First-principles data

Crystal & Symmetry & Method & Remark & E_f [eV per atom] & lab value \\
\hline
Ru3Mo3Al2 & R32 & mBEEF & - & -0.24 & - \\
RbAuS & Cmcm & HSE06 & - & -0.83 & - \\
Ca3NP & P63/mmc & OFR2 & - & -1.04 & - \\
Sr4SeSBr4 & C2/m & rVV10 & - & -2.32 & - \\
NiTaP2 & P63/mmc & r²SCAN & - & -0.75 & - \\
CaFe2SiP & I4mm & LDA & doubtful: it includes the strain energy of another functional's geometry & -0.85 & - \\
La2MnO2 & I4/mmm & r²SCAN & not the ground state; doubtful: it relaxed to a cell whose proportions differ from the given one's by over 8% & -2.25 & - \\
AgTaO3 & R-3c & N12 & - & -1.97 & - \\
Ca3GaO & Pm-3m & r2SCAN+rVV10 & - & -1.55 & - \\
Mg4ZnCu3 & P4/mmm & r²SCAN & - & -0.06 & - \\
BaCuInSn & R3m & r²SCAN & - & -0.38 & - \\
BaSrF2 & R-3m & SCAN & - & -3.12 & - \\
In2Ga2NSb3 & Pmm2 & HSE06 & - & 0.04 & - \\
Ca3Zn3BiSb2H3 & R3 & r2SCAN+SOC & - & -0.60 & - \\
Sr4MgAg & P4/mmm & r2SCAN-L & doubtful: it includes the strain energy of another functional's geometry & -0.09 & - \\
Ir2As2TeSe & P21 & LDA & doubtful: it includes the strain energy of another functional's geometry & -0.47 & - \\
CaCu2AgZn2 & P-3m1 & AM05 & - & -0.10 & - \\
InBPSb & P21/m & PET-OMat-S (machine-learned potential) & - & 0.22 & - \\
SrCaSi4 & I-4m2 & HSE06 & doubtful: it includes the strain energy of another functional's geometry & -0.32 & - \\
InGa4P5 & R3m & PET-OMat-S (machine-learned potential) & - & -0.36 & - \\
Ti3Ir2AuGa2Al & Amm2 & PBEsol & - & -0.71 & - \\
Hg5Zn2Te7 & I-4m2 & r²SCAN & - & -0.29 & - \\
LaScCu2O2Te2 & P4mm & HSE06 & - & -1.92 & - \\
α-TiCu4 & - & PET-MAD-S 1.6 (machine-learned potential) & - & -0.09 & TiCu4 (Pnma): formation enthalpy -27.65 kJ/mol (calorimetry) \\
BaIr2B2 & Fddd & HSE06 & - & -0.60 & - \\
CaLaPd2As2 & P-3m1 & r²SCAN & - & -1.25 & - \\
Al4GeO8 & C2/m & MACE-MPA-0+D3(BJ) (machine-learned potential) & - & -2.92 & - \\
Cd7S5SeTe & R3m & r²SCAN & doubtful: it includes the strain energy of another functional's geometry & -0.63 & - \\
zircon-type YAsO4 & I41/amd & PBEsol & - & -2.41 & - \\
ZrMo3C2N2 & Pmmm & HSE06 & doubtful: it includes the strain energy of another functional's geometry & -0.30 & - \\
CsCl-type CoSi & Pm-3m & PBEsol & - & -0.53 & CoSi (P213): formation enthalpy -100 kJ/mol, or -0.52 eV/atom (298 K) \\
TaNbN & P31m & HSE06 & doubtful: it includes the strain energy of another functional's geometry & -1.05 & - \\